Simulation summary

| Compound | Space group | System | Theory | Remark | Result | experimental value |
|---|---|---|---|---|---|---|
| orthorhombic CSi3O8 | Cmmm | - | PBEsol | - | mean electron effective mass 0.54 electron masses | - |
| orthorhombic HfZrMo2N4 | Pmm2 | -1% biaxial strain in the (001) plane | r2SCAN | - | longest distance from N to its first shell of neighbours 2.237 Å; strain normal to the (001) plane 0.615 % | - |
| Ga4SeS3 | P3m1 | - | LDA | - | volume 21.6 Å³ per atom | - |
| trigonal Zn2AsBr | P3m1 | - | PET-MAD-S 1.6 (machine-learned potential) | - | bulk modulus 30 GPa | - |
| cubic Ta6PbSn | Pm-3 | - | PET-OMAD-S (machine-learned potential) | - | formation energy 0.08 eV per atom | - |
| tetragonal ZnIn2S4 | I-4 | - | PBEsol | - | lowest optical phonon at the zone centre (negative if imaginary) 81.32 cm⁻¹ | - |
| trigonal MnRu2Co | P3m1 | on the lattice of MnFe2Co | r2SCAN | - | density of states within about 0.2 eV of the Fermi level 0.875 states/eV per atom; mean Fermi velocity 4.165 10⁵ m/s | - |
| Au2Ni3Sn2 | C2/m | - | PBE | - | volume 17.5 Å³ per atom | - |
| HfCo5NiGe6 | Cmm2 | - | WC | - | calculated band gap 0.00 eV | - |
| tetragonal PbHfO3 | I4/m | - | PBEsol | - | formation energy -2.55 eV per atom | - |
| In5P4As | Cm | - | SCAN | - | mean electron effective mass 0.05 electron masses | - |
| monoclinic SnSi3C2Ge2 | Cm | - | PET-OMat-S (machine-learned potential) | - | bulk modulus 101 GPa | - |
| monoclinic IrNiGeSi | Pm | -2.25% biaxial strain in the (001) plane | rev-vdW-DF2 | - | density of states within about 0.2 eV of the Fermi level 0.350 states/eV per atom; energy relative to the unstrained cell 12.80 meV/atom; mean in-plane stress, positive in tension -6.545 GPa | - |
| Ba3SSe2 | P-6m2 | - | PBE | - | lowest optical phonon at the zone centre (negative if imaginary) 29.48 cm⁻¹ | - |
| cubic Zn3P2 | Ia-3 | +1% biaxial strain in the (001) plane | PET-MAD-S 1.6+D3(BJ) (machine-learned potential) | - | volume 18.0 Å³ per atom | unstrained Zn3P2 (P42/nmc): volume = 18.59 Å³/atom (diffraction) |
| ZrSiC2 | P63mc | - | r2SCAN+rVV10 | - | formation energy -0.10 eV per atom | - |
| Heusler Ni2MnSn | Fm-3m | - | PET-OMat-S (machine-learned potential) | without LO-TO splitting | highest zone-center phonon frequency 214 cm⁻¹ | - |
| orthorhombic MoReS2Te2 | Imm2 | - | PBE | - | volume 22.4 Å³ per atom | - |
| tetragonal LiSb | P4/mmm | - | r2SCAN | - | elastic constant C13 12.23 GPa; elastic constant C33 76.25 GPa; elastic constant C44 4.02 GPa; Poisson's ratio (Hill average) 0.330; longitudinal speed of sound in a polycrystal 3.647 km/s; transverse speed of sound in a polycrystal 1.837 km/s | - |
| nickeline (NiAs) | - | - | PBE | - | density of states within about 0.2 eV of the Fermi level 0.598 states/eV per atom | - |
| CuBiO2 | P4mm | - | r2SCAN | - | volume 14.6 Å³ per atom | - |
| tetragonal Sc6SnB2Sb | P4/mmm | - | PET-OMAD-S (machine-learned potential) | - | shear modulus (Hill average) 70.38 GPa; Young's modulus (Hill average) 165.9 GPa; elastic constant C11 204.3 GPa; elastic constant C12 27.05 GPa; elastic constant C13 26.77 GPa; elastic constant C33 204.3 GPa | - |
| monoclinic InGaAl2Se6 | Cm | +2.4% biaxial strain in the (001) plane | LDA | - | energy relative to the unstrained cell 6.887 meV/atom; mean in-plane stress, positive in tension 1.786 GPa | - |
| tetragonal CaTiO3 | P4mm | - | r2SCAN | without LO-TO splitting | highest zone-center phonon frequency 663 cm⁻¹ | - |
| AgP2VSe6 | C2 | - | RPBE | doubtful: it includes the strain energy of another functional's geometry | formation energy -0.18 eV per atom | - |
| InGa2YN4 | P3m1 | - | PBEsol | - | calculated band gap 0.77 eV | - |
| monoclinic ordered Ge0.75Si0.25O2 | C2/m | - | r2SCAN | - | formation energy -2.11 eV per atom | - |
| wurtzite AlSb | - | - | TPSS | - | volume 29.9 Å³ per atom | AlSb (F-43m): volume = 28.86 Å³/atom (diffraction) |
| cubic GaSb | F-43m | on the lattice of InSb | PBE | doubtful | longitudinal speed of sound in a polycrystal 2.998 km/s; transverse speed of sound in a polycrystal 2.077 km/s; elastic Debye temperature 202.5 K | unstrained GaSb (zincblende, F-43m): Debye temperature = 270 K (80 K, calorimetric, specific heat) |
| perovskite KTaO3 | - | - | PBEsol | - | Poisson's ratio (Hill average) 0.239; longitudinal speed of sound in a polycrystal 7.324 km/s; transverse speed of sound in a polycrystal 4.290 km/s; elastic Debye temperature 606.8 K | Poisson's ratio = 0.27, Debye temperature = 594 K (cubic perovskite, from elastic constants) |
| elpasolite Cs2LiYCl6 | Fm-3m | +0.5% biaxial strain in the (110) plane | PBE | - | volume 30.1 Å³ per atom | unstrained Cs2LiYCl6 (Fm-3m): volume = 28.82 Å³/atom (diffraction) |
| La2YAlO6 | R-3 | - | SevenNet-l3i5 (machine-learned potential) | - | lowest optical phonon at the zone centre (negative if imaginary) 87.01 cm⁻¹ | - |